crystal, symmetry, case, method, mean atomic volume [A^3/atom], lab value
InLiO, P4/mmm, -, revPBE+D3(BJ), 13, -
hexagonal gallium nitride, -, -, PET-MAD-S 1.6 (machine-learned potential), 11, volume = 11.52 Å³/atom (diffraction)
MoP (molybdenum phosphide), P-6m2, -, r2SCAN+rVV10, 14, volume = 14.35 Å³/atom (diffraction)
CoNiSi4, C2/m, -, SevenNet-l3i5 (machine-learned potential), 13, -
Li3Ru3PdO8, R-3m, -, PBEsol, 10, -
AlTaO4 (aluminum tantalate), I-4m2, -2% biaxial strain in the (001) plane, PET-MAD-S 1.6 (machine-learned potential), 11, unstrained AlTaO4 (C2/m): volume = 11.73 Å³/atom (diffraction)
CaZn3O4, Cm, -, MACE-MPA-0 (machine-learned potential), 14, -
AgSe3, P4/mmm, -, PBE+D3(BJ), 22, -
BiInSTe2, R3m, -, PBE+D3(BJ), 29, -
Mn (manganese), Im-3m, -, PBE, 11, Mn (I-43m): volume = 12.20 Å³/atom (diffraction)
In2TeS, Ima2, at 2 GPa, PBE, 28, -
Ta3VO10, Pm, at 10 GPa, PET-OMAD-S (machine-learned potential), 13, -
L12 TiZn3, -, -, PBEsol, 14, volume = 15.20 Å³/atom (diffraction)
ZnSe (zinc selenide), P63mc, -, r2SCAN+D4, 22, ZnSe (F-43m): volume = 22.76 Å³/atom (diffraction)
ZrHfC2, P4/mmm, -, PBEsol, 12, -
Sn3As2, Pn-3m, at 1 GPa, PBEsol, 29, -
Al3ScN4, P-43m, -1.6% uniaxial strain along [110], PBE, 12, -
4H-silicon carbide, -, +3.6% biaxial strain in the (0001) plane, PET-OMAD-S (machine-learned potential), 11, unstrained SiC (R3m): volume = 10.35 Å³/atom (diffraction)
V2CSi, R-3m, -, r2SCAN, 11, -
orthorhombic ZnSiN2, Pna21, -, PBE+D3, 10, -
CdSb (cadmium antimonide), Pbca, +1.5% biaxial strain in the (001) plane, LAK, 33, unstrained CdSb (Pbca): volume = 28.46 Å³/atom (diffraction)
pyrite-type MgTe2, Pa-3, +0.75% biaxial strain in the (111) plane, PET-OMat-S+D3(BJ) (machine-learned potential), 29, unstrained MgTe2 (Pa-3): volume = 28.89 Å³/atom (diffraction)
ZnPb3, I4/mmm, -, PBE, 29, -
NbCrSi, P-62m, -, PET-OMat-S (machine-learned potential), 14, -
K4SnS4, P-43m, +0.75% biaxial strain in the (001) plane, PBEsol+D3(BJ), 28, -
HFeO2, Cmcm, -, PET-OMat-S (machine-learned potential), 9, HFeO2 (Cmc21): volume = 9.31 Å³/atom (diffraction)
Sr2PbTiO6, P4mm, -, PBE, 15, -
fluorite-type cobalt disilicide, -, at 2 GPa, r2SCAN, 12, CoSi2 (Fm-3m) at ambient pressure: volume = 12.87 Å³/atom (diffraction)
wurtzite AlP, P63mc, -, vdW-DF-C09, 21, -
HfZr3C4, C2/m, -, PBE, 13, -
Ni (nickel), Im-3m, -, PBE, 11, "Ni (Fm-3m): volume = 10.94 Å³/atom (293 K, diffraction)"
Cd2HgSe3, I-4m2, -, PET-OMat-S (machine-learned potential), 30, -